Computed values

Task: estimate the r2SCAN result for intermetallic AgAl3 (I4/mmm, no. 139).
Answer: basal-plane resistivity due to electron-phonon scattering at 300 K 5.714 μΩ cm, phonon-limited electrical resistivity ρ_c at 300 K 6.377 μΩ cm, e-ph coupling constant 0.519 and conduction-electron mean free path at 300 K 11.96 nm

Task: estimate the r2SCAN result for the titanium niobium carbide TiNbC2 (P4/mmm, no. 123) (1:1 superlattice).
Answer: basal-plane resistivity due to electron-phonon scattering at 300 K 19.21 μΩ cm, phonon-limited electrical resistivity ρ_c at 300 K 17.20 μΩ cm, e-ph coupling constant 0.585 and conduction-electron mean free path at 300 K 5.564 nm

Q: What does r2SCAN give for Ti2AlC MAX phase (P6_3/mmc, no. 194)?
A: The basal-plane resistivity due to electron-phonon scattering at 300 K is 8.394 μΩ cm, the phonon-limited electrical resistivity ρ_c at 300 K is 32.24 μΩ cm, the e-ph coupling constant is 0.162 and the conduction-electron mean free path at 300 K is 15.69 nm.
When it is measured, the resistivity is 36 μΩ cm (295 K) and the resistivity is 22.6 μΩ cm (298 K, electrical conductivity).

Q: What does PBEsol give for B11 ZrAg (P4/nmm) (at 9 GPa)?
A: The basal-plane resistivity due to electron-phonon scattering at 300 K is 12.08 μΩ cm, the phonon-limited electrical resistivity ρ_c at 300 K is 13.17 μΩ cm, the e-ph coupling constant is 0.257 and the conduction-electron mean free path at 300 K is 10.36 nm.

Q: What does r2SCAN give for LaI (P63/mmc)?
A: The basal-plane resistivity due to electron-phonon scattering at 300 K is 27.41 μΩ cm, the phonon-limited electrical resistivity ρ_c at 300 K is 140.3 μΩ cm, the e-ph coupling constant is 0.228 and the conduction-electron mean free path at 300 K is 10.09 nm.

Task: estimate the r2SCAN result for elemental silicon-II.
Answer: basal-plane resistivity due to electron-phonon scattering at 300 K 6.901 μΩ cm, phonon-limited electrical resistivity ρ_c at 300 K 10.16 μΩ cm, e-ph coupling constant 0.865 and conduction-electron mean free path at 300 K 9.953 nm

Task: estimate the PBEsol result for Ti2NbCN2 (I4/mmm, no. 139) (with the lattice vectors of Ti2HfCN2).
Answer: basal-plane resistivity due to electron-phonon scattering at 300 K 20.36 μΩ cm, phonon-limited electrical resistivity ρ_c at 300 K 35.25 μΩ cm, e-ph coupling constant 0.704 and conduction-electron mean free path at 300 K 3.780 nm

Q: What does r2SCAN give for B1 titanium(IV) carbide (ε_[111] = -1.5%, uniaxial)?
A: The basal-plane resistivity due to electron-phonon scattering at 300 K is 12.04 μΩ cm, the phonon-limited electrical resistivity ρ_c at 300 K is 10.89 μΩ cm, the e-ph coupling constant is 0.208 and the conduction-electron mean free path at 300 K is 23.06 nm.
Experiment gives unstrained TiC (Fm-3m) a resistivity of 70 μΩ cm (ceramic, 293 K) and a resistivity of 68 μΩ cm (295 K, handbook value).